| Compound | Symmetry | lab value | Functional | Remark | Result |
|---|---|---|---|---|---|
| rhombohedral Be<sub>2</sub>Zn<sub>5</sub>S<sub>4</sub>Se<sub>3</sub> | R3m, rhombohedral | - | DFT-PBEsol | without LO-TO splitting | ω<sub>max</sub>(Γ) 595 cm⁻¹ |
| monoclinic MgSnN<sub>2</sub> | Cm, monoclinic | - | DFT-r2SCAN | - | crystal density 5.076 g/cm3; average nearest-neighbour interatomic distance 2.052 Å; lattice parameter a 11.28 Å; length of lattice vector b 3.401 Å; lattice constant c 5.925 Å; conventional unit cell angle β 100.1 deg |
| hexagonal GaAs | P6<sub>3</sub>/mmc, hexagonal | GaAs (F-43m): volume = 22.59 Å³/atom (diffraction) | vdW-DF3-opt1 | - | V/N 19.0 Å³/atom |
| triclinic ordered Sn<sub>0.25</sub>Ge<sub>0.75</sub>S<sub>2</sub> | P1, triclinic | - | DFT-r2SCAN | doubtful | conduction-band effective mass 0.52 mₑ |